Simulation summary

| Formula | Symmetry | Case | Functional | Remark | Theoretical band gap [eV] | expt. |
|---|---|---|---|---|---|---|
| K$_{6}$AsBi | P$\bar{6}$m2 | +1% biaxial strain in the (10-10) plane, other dimensions held | WC | doubtful: the gap is so narrow that the bands may be crossed or inverted | 0.1 | - |
| Hf$_{2}$BAs | Cmcm | - | DFT (LDA) | - | 0.0 | - |
| intermetallic Mn$_{5}$Co | P$\bar{6}$2m | - | DFT-PBEsol | - | 0.0 | - |
| Mg$_{2}$CaAs$_{2}$O$_{8}$ | R$\bar{3}$ | - | DFT-HSE06 | - | 5.3 | - |
| Cs2InBiI6 | Fm-3m | +3% biaxial strain in the (111) plane, other dimensions held | TPSSh | - | 1.4 | - |
| intermetallic MnNi | Cmmm | - | MS-B86bl | - | 0.0 | MnNi (L1_0, P4/mmm): band gap = 0 eV (a metal, no gap) |
| cubic PbZrO3 | Pm-3m | - | GW (G₀W₀@r2SCAN) | - | 2.8 | - |
| gold indium antimonide (Au$_{2}$In$_{2}$Sb) | P3m1 | at 3 GPa | BEEF-vdW | - | 0.0 | - |
| cobalt nitride (Co$_{2}$N) | P4$_{2}$/mnm | - | DFT-HSE06 | - | 0.0 | - |
| nickel lithium zinc germanide (Ni$_{8}$Li$_{3}$ZnGe$_{4}$) | I4/mmm | - | DFT-HSE06 | - | 0.0 | - |
| Al$_{3}$Ga$_{3}$P$_{4}$N$_{2}$ | P3m1 | -3.6% biaxial strain in the (11-20) plane, other dimensions held | PBE0 | - | 1.4 | - |
| C$_{14}$H$_{14}$N$_{4}$O$_{6}$ | P$\bar{1}$ | - | RS-DDH | - | 5.2 | - |
| intermetallic Nb$_{8}$CuNi$_{3}$ | C2/m | - | HISS+SOC | - | 0.0 | - |
| Al$_{3}$In$_{2}$AsSb$_{4}$ | R3m | - | HISS | - | 0.9 | - |
| indium gallium arsenide (In$_{5}$Ga$_{3}$As$_{8}$) | C2/m | - | HISS | - | 0.0 | - |
| strontium calcium copper arsenide (SrCaCu$_{2}$As$_{2}$) | P$\bar{3}$m1 | -1.5% uniaxial strain along [0001] | DFT (LDA) | - | 0.0 | - |
| HgCd$_{2}$MgSTe$_{3}$ | Pm | - | M06-2X | - | 3.0 | - |
| sodium lithium iron hydride (Na$_{2}$LiFeH$_{6}$) | Fm$\bar{3}$m | - | LDA (VWN) | - | 0.0 | - |
| hexagonal GaTe | P63/mmc | at 2 GPa | rev-vdW-DF2 | - | 0.0 | GaTe (P63/mmc): smallest direct gap = 1.45 eV (film, optical transmission) |
| intermetallic Ru$_{2}$Al$_{2}$Co | R3m | - | PBEsol+DMFT | - | 0.0 | - |
| lead silicide (Pb$_{4}$Si$_{3}$) | R3m | - | DFT-PBEsol | - | 0.0 | - |
| intermetallic WIr$_{4}$ | I4/m | - | r2SCAN+rVV10 | - | 0.0 | - |
| MoP2 | C2/m | +2.4% uniaxial strain along [001], other dimensions held | DFT-PBEsol | - | 0.0 | unstrained MoP2 (orthorhombic Cmc21): band gap = 0 eV (metallic, no gap) |
| TaHf$_{2}$S$_{5}$Te | P3m1 | - | HSE06+D3(BJ) | - | 0.0 | - |
| MnGa4 | Im-3m | +1.5% shear strain between [110] and [001] | DFT-HSE06 | not the ground state | 0.0 | unstrained MnGa4 (Im-3m): band gap = 0 eV (a metal, no gap) |
| GeSi$_{5}$ | P2/c | +3% biaxial strain in the (001) plane, other dimensions held | DFT-HSE06 | - | 0.9 | - |
| SnMgGeO$_{5}$ | C2/c | - | DFT-HSE06 | - | 3.9 | - |
| lanthanum nickel cadmium oxide (La$_{2}$NiCdO$_{6}$) | R$\bar{3}$ | on the lattice of La2NiZnO6 | DFT-HSE06 | - | 2.5 | - |
| Ca2PdZn2 | Immm | - | DFT (LDA) | - | 0.0 | - |
| tungsten silicide (WSi) | P2$_{1}$3 | on the lattice of CrSi | OFR2 | - | 0.0 | - |
| CsRbF4 | I41/amd | - | DFT-HSE06 | - | 0.8 | - |
| intermetallic Cu$_{2}$InSn | Pmmn | started as P21/m | DFT-HSE06 | - | 0.0 | - |